- V$_2$O$_5$ (space group I2$_1$3, #199): r²SCAN volume 28.4 Å³/atom [experiment: V2O5 (Pmmn): volume 12.91 Å³/atom (diffraction)]
- CuMn$_2$F$_6$ (space group P2$_1$/c, #14): r2SCAN+U volume 12.5 Å³/atom
- CsCrWN$_4$ (space group R-3m, #166): r²SCAN volume 20.7 Å³/atom
- tetragonal Hf2SrBaN4 (space group P4mm, tetragonal): r2SCAN+rVV10 volume 17.1 Å³/atom
- Li$_2$YPt$_2$As$_2$ (space group R-3m, #166): r²SCAN volume 18.0 Å³/atom
- ZnGaAsTe (space group Pmn21): r2SCAN+rVV10 volume 25.2 Å³/atom
- MoFe$_3$ (space group P6$_3$/mmc, #194): PBEsol volume 11.2 Å³/atom
- Cs$_3$Fe$_3$O$_4$(SeO$_4$)$_2$ (space group C2, #5): PBE volume 22.5 Å³/atom
- RbBi$_2$IF$_6$ (space group Imm2, #44): r2SCAN+rVV10 volume 22.0 Å³/atom
- KAlTiO4 (space group P31c): r²SCAN volume 16.3 Å³/atom
- RbAu (space group Pm-3m, #221): PBEsol volume 32.6 Å³/atom [experiment: volume 34.64 Å³/atom (diffraction)]
- FeO$_2$ (space group I-42d, #122): r2SCAN+U volume 14.7 Å³/atom [experiment: FeO2 (P1): volume 14.21 Å³/atom (diffraction)]